Computed values

Within DFT-LDA, In3S4 (space group Fd-3m) is found to have a density of states within about 0.4 eV of the Fermi energy of 0.331 states/eV per atom.
In7GaAs4Bi4 (space group Pm) (-0.5% uniaxial strain along [010]) was studied in r2SCAN meta-GGA, where its calculated energy gap equals 0.0 eV.
Within PET-OMAD-S (machine-learned potential), BeCdPb2As4 (space group I-4) is found to have an E_form of 0.1 eV per atom.
TiPtTe4 (space group P2/m) was studied in rev-vdW-DF2, where its calculated energy gap equals 0.0 eV.
Within DFT (PBEsol), PtCoAl (space group P6_3/mmc) is found to have a D_calc of 12.13 g/cc, an average nearest-neighbor distance ⟨dNN⟩ of 2.459 Å, an a-axis length of 4.102 Å, a c lattice constant of 5.278 Å and a minimum nearest-neighbour distance for Pt of 2.639 Å.
Within Tersoff (force field), β-BeO is found to have a volume of 8 Å3/atom. Experimentally, BeO (P42/mnm) has a volume of 6.97 Å³/atom (diffraction).
Ca2SnO4 (space group I4/mmm) (at 16 GPa) was studied in DFT (PBEsol), where its Hill-averaged shear modulus GH equals 84.27 GPa, its Young's modulus E in the Hill approximation equals 221.4 GPa, its elastic stiffness c12 equals 83.23 GPa, its elastic stiffness c13 equals 127.6 GPa and its elastic stiffness c33 equals 365.0 GPa.
C8H10N2O3 (space group Cc) was studied in HSE06+D3(BJ), where its calculated energy gap equals 3.7 eV.
Within HSE06 hybrid DFT, Ba4CaTe5 (space group R-3m) (-1.5% biaxial strain in the (0001) plane) is found to have an a-axis length of 4.810 Å, a c lattice constant of 60.80 Å, a D_calc of 5.018 g/cc, an average nearest-neighbor distance ⟨dNN⟩ of 3.419 Å, a shortest bond length from Ba to its first coordination sphere of 3.481 Å and a largest Ba–ligand distance in the first coordination shell of 3.484 Å.
Ti3Sn (space group Pm-3m) was studied in DFT (PBEsol) (remark: doubtful), where its avg. Fermi velocity vF equals 1.917 10⁵ m/s.
NbVI6 (space group P-31m) (+1.5% uniaxial strain along [11-20]) was studied in HSE06+D3(BJ), where its calculated energy gap equals 0.9 eV.
Mg3Au2Zn (space group Cmmm) (-2% uniaxial strain along [010]) was studied in r2SCAN meta-GGA, where its largest Au–ligand distance in the first coordination shell equals 3.489 Å and its avg. transverse strain εT equals 0.646 %.
PdInSn (space group P4mm) (at 4 GPa) was studied in MS2, where its density of states within about 0.2 eV of the Fermi energy equals 0.389 states/eV per atom.
Ta3Ru3Pd2 (space group Pmmm) (-0.75% biaxial strain in the (100) plane) was studied in DFT (PBEsol), where its density of states within about 0.2 eV of the Fermi energy equals 0.722 states/eV per atom, its strain energy Es equals 2.199 meV per atom and its average in-plane stress (tensile positive) equals -3.017 GPa.
Within GW (G₀W₀@r²SCAN), CClN (space group Pmmn) (on the lattice of CBrN) is found to have a calculated min. direct gap of 9.937 eV.
Within HSE06 hybrid DFT, Na4Y2ScInS8 (space group C2/m) (+3% biaxial strain in the (100) plane, other dimensions held) is found to have an absorption edge at α = 10 μm⁻¹ of 3.462 eV, a power reflection coefficient at 589 nm of 17.68 %, a real part of the complex refractive index at 589 nm of 2.451, an extinction coefficient k at 589 nm of 0.007, a real part of the complex refractive index at 193 nm of 2.555 and an extinction coefficient k at 193 nm of 1.439.
Within HSE06 hybrid DFT, CoNi (space group Pnma) (remark: doubtful: the cell isn't fully relaxed) is found to have a density of states within about 0.2 eV of the Fermi energy of 0.423 states/eV per atom, a spin polarization P close to the Fermi level of -46.30 % and a maximum site-projected spin moment of 2.147 μB. In the lab, CoNi (alloy, Fm-3m) shows an ordered moment of 1.8 μB (for Co, neutron diffuse scattering).
fcc Al was studied in OFR2, where its volume equals 16 Å3/atom. Measurements on it find a volume of 16.60 Å³/atom (diffraction).
IrCoPb2 (space group P4/mmm) was studied in HSE06 hybrid DFT (remark: doubtful: it includes the strain energy of another functional's geometry), where its E_form equals 0.4 eV per atom.
AlBN2 (space group Pmm2) (at 6 GPa) was studied in r²SCAN+rVV10, where its a-axis length equals 2.731 Å, its cell parameter along the b axis equals 5.657 Å, its c lattice constant equals 4.981 Å, its D_calc equals 2.840 g/cc, its average nearest-neighbor distance ⟨dNN⟩ equals 1.527 Å and its shortest bond length from Al to its first coordination sphere equals 1.717 Å.
Rb2UBr6 (space group Fm-3m) was studied in HSE06 hybrid DFT, where its maximum site-projected spin moment equals 1.958 μB.
ZrInAl2 (space group P4/mmm) was studied in HSEsol+SOC (remark: doubtful), where its avg. Fermi velocity vF equals 6.569 10⁵ m/s.
Within PET-OMat-S (machine-learned potential), LiMgPdSn (space group P4222) is found to have a bulk modulus K of 63 GPa.
Within DFT (PBEsol), MgNi6Ga (space group P4/mmm) is found to have a bulk modulus K of 176 GPa.
Cu6In2BiSb (space group P-6m2) was studied in DFT (PBEsol), where its density of states within about 0.2 eV of the Fermi energy equals 0.421 states/eV per atom.
Within PET-OMat-S (machine-learned potential), Ta2MnPd9 (space group I4/mmm) (I4/mmm order with 67% unlike pairs) (remark: not the ground state) is found to have an E_form of -0.4 eV per atom.
Within SevenNet-l3i5 (machine-learned potential), Cu4Ag (space group I4/m) is found to have a volume of 13 Å3/atom.
Within r2SCAN meta-GGA, Hf4TeSe3 (space group C2) (-0.8% biaxial strain in the (010) plane) is found to have a largest Se–ligand distance in the first coordination shell of 2.778 Å and an εzz (z normal to the (010) plane) of 0.718 %.
Within r2SCAN meta-GGA, Li2CdSiS2Te2 (space group C2) is found to have a Hill-averaged shear modulus GH of 16.41 GPa, a Young's modulus E in the Hill approximation of 42.87 GPa, a Poisson's ratio (Voigt–Reuss–Hill average) of 0.306, a polycrystalline longitudinal sound velocity of 3.874 km/s and an isotropic aggregate VS of 2.046 km/s.
Within vdW-DF-cx, Na3AlF6 (space group I4/mmm) is found to have an average electron effective mass of 0.61 m₀.
YSc2Hf3N6 (space group C2/m) (+3% biaxial strain in the (010) plane, other dimensions held) was studied in r2SCAN meta-GGA, where its density of states within about 0.4 eV of the Fermi energy equals 0.252 states/eV per atom, its strain energy Es equals 35.68 meV per atom and its average in-plane stress (tensile positive) equals 15.22 GPa.
Within PBEsol+U, Ti2SiGeO8 (space group I-4m2) is found to have a hole effective mass mh* harmonically averaged over directions of 1.880 m₀.